Ti3O (P-31c): theory against experiment

### Volume
| source | value | notes |
|---|---|---|
| expt. | 13.72 Å³/atom | diffraction |
| r2SCAN+rVV10 | 13.4 Å³/atom | calculated |
| GGA-PBEsol | 13.2 Å³/atom | calculated |
| GGA-PBE | 13.67 Å³/atom | calculated |
| r²SCAN | 13.5 Å³/atom | calculated |
| SevenNet-l3i5 (machine-learned potential) | 13.68 Å³/atom | calculated |

### Lattice constant a
| source | value | notes |
|---|---|---|
| expt. | 5.141 Å | 298 K |
| expt. | 5.15 Å | diffraction |
| r²SCAN | 5.133 Å | calculated |

### Lattice constant c
| source | value | notes |
|---|---|---|
| expt. | 9.533 Å | 298 K |
| expt. | 9.56 Å | diffraction |
| r²SCAN | 9.472 Å | calculated |